DFT results

DD-r²SCANH+SOC predicts that AlF6HgRb in No. 149 has a theoretical smallest direct gap of 8.826 eV.
BEEF-vdW predicts that ordered Cd0.4Zn0.6O in No. 8 has a theoretical smallest direct gap of 0.244 eV. In the lab, Cd0.4Zn0.6O (alloy, wurtzite, P63mc) shows an optical gap of 2.95 eV (direct, electrodeposited polycrystalline film, optical transmission).
HSE06 gives BaFScSe2 in No. 123 (on the lattice of BaScS2F) a theoretical smallest direct gap of 2.003 eV.
r2SCAN gives CsKLi4Rb2Te4 in No. 107 a theoretical smallest direct gap of 2.904 eV.
HSE06 gives GaAl2P2N in Imm2 a theoretical smallest direct gap of 1.595 eV and a hole mass (harmonic mean over directions) of 0.354 m_e.
DD-RSH-CAM predicts that ilmenite-type magnesium metagermanate has a theoretical smallest direct gap of 7.971 eV. Experiment gives MgGeO3 (Pbca) an optical gap of 5.68 eV (polycrystal, 295 K, diffuse reflectance).
vdW-DF-cx predicts that monoclinic Ba2BiO6Ta has a theoretical smallest direct gap of 2.542 eV. As measured, Ba2BiO6Ta (R-3) has a band gap of 3.2 eV (film, 40 nm, optical absorption).
DD-r²SCANH predicts that red copper oxide (Cu2O) in No. 224 (+4.5% shear strain between [110] and [001]) has a theoretical smallest direct gap of 1.751 eV. In experiments on unstrained Cu2O (cuprite, Pn-3m), the band gap is 2.1 eV.
PBEsol gives B3N2As in I-4m2 (-3.6% uniaxial strain along [001]) a theoretical smallest direct gap of 0.919 eV.
GLLB-SC predicts that CN in No. 58 (+0.5% uniaxial strain along [010]) has a theoretical smallest direct gap of 6.163 eV.
HSE06 gives S3SbSc3 in No. 8 a theoretical smallest direct gap of 2.006 eV.
HISS predicts that Ca2F6Sr in No. 162 (+0.8% biaxial strain in the (0001) plane) has a theoretical smallest direct gap of 9.898 eV, an energy relative to the unstrained cell of 0.490 meV/atom and a mean in-plane stress, positive in tension of 0.581 GPa.